{"compound": "trigonal Be2 C2 Sc1", "space_group": "P-3m1", "method": "DFT-r2SCAN", "electrical resistivity due to phonon scattering at 300 K in the direction of highest conductivity, calculated with r²SCAN [μΩ cm]": 10.79, "r2SCAN electrical resistivity anisotropy ratio (max/min)": 1.18, "phonon-limited resistivity at 77 K from the Ziman formula (r2SCAN) [μΩ cm]": 0.25, "temperature coefficient of resistivity (TCR) due to electron-phonon scattering at 300 K [% per K]": 0.59, "electron transport lifetime τ_tr at 300 K (Drude model, r2SCAN) [fs]": 13.5, "ħω_p (r²SCAN) [eV]": 5.64}
{"compound": "orthorhombic Lu2 O6 U1", "space_group": "Immm", "method": "DFT-r2SCAN", "r2SCAN-BTE orientationally averaged lattice thermal conductivity at 300 K in the isotopically pure limit [W/mK]": 8.24, "four-phonon scattering rate of heat-carrying phonons normalized to their total rate at 300 K (Boltzmann equation, r2SCAN functional) [%]": 5}
{"compound": "hexagonal Ca2 N1", "space_group": "P63/mmc", "method": "r²SCAN+rVV10", "net spin moment [Bohr magnetons per atom]": 0.00}
{"compound": "Ba2Pb(PO4)2", "space_group": "R-3m", "method": "DFT-HSE06", "calculated E_g^dir [eV]": 5.96}
{"compound": "brenkite (Ca2(CO3)F2)", "method": "DFT-r2SCAN", "net spin moment [Bohr magnetons per atom]": 0.00}
{"compound": "hexagonal Na1 Nb1 Se2", "space_group": "P63/mmc", "expt.": "volume = 20.10 Å³/atom (diffraction)", "method": "optB86b-vdW", "V/N [Å3/atom]": 20.3}
{"compound": "Tl2MgCl2", "space_group": "P-3m1", "method": "r²SCAN+rVV10", "net spin moment [Bohr magnetons per atom]": 0.00}
{"compound": "tetragonal Ag1 Au2 In4 La1", "space_group": "P4/mmm", "method": "DFT-r2SCAN", "V/N [Å3/atom]": 23.9}
{"compound": "monoclinic Pd1 Se3 Si1", "space_group": "C2/m", "method": "r²SCAN+rVV10", "ε_s": 8.9}
{"compound": "KHgScSe3", "space_group": "Cmcm", "method": "r²SCAN+rVV10", "formation energy per atom [eV per atom]": -1.28}
{"compound": "perovskite SrGeO3", "expt.": "static permittivity = 100 (perovskite, approximate, powder compact, capacitance at 100 kHz, decompressed high-pressure phase, far-IR reflectivity and capacitance)", "method": "DFT-r2SCAN", "ε_s": 20.4}
{"compound": "rhombohedral Hf3 N2 S1", "space_group": "R3m", "method": "DFT-r2SCAN", "calculated density [g/cm^3]": 12.26, "cohesive energy of the solid [eV per atom]": 6.90, "D(E_F) [per eV per atom]": 0.128}
{"compound": "cubic perovskite AgMgF3", "space_group": "Pm-3m", "method": "DFT-HSE06", "calculated E_g [eV]": 4.24}
{"compound": "rhombohedral As1 H1 Li2 Ni1", "space_group": "R3m", "method": "DFT-r2SCAN", "calculated density [g/cm^3]": 3.78, "cohesive energy of the solid [eV per atom]": 3.03, "D(E_F) [per eV per atom]": 0.418}
{"compound": "orthorhombic Li4 O3 Zn1", "space_group": "Pmn21", "method": "r²SCAN+rVV10", "formation energy per atom [eV per atom]": -1.92}
{"compound": "wurtzite BP", "space_group": "P63mc", "expt.": "BP (zinc blende, F-43m): linear thermal expansion coefficient = 3.2 10⁻⁶/K (300 K, single-crystal XRD plus neutron powder diffraction)", "method": "r²SCAN, fully quasi-harmonic", "r2SCAN full-QHA average linear CTE at 300 K [ppm/K]": 3.1}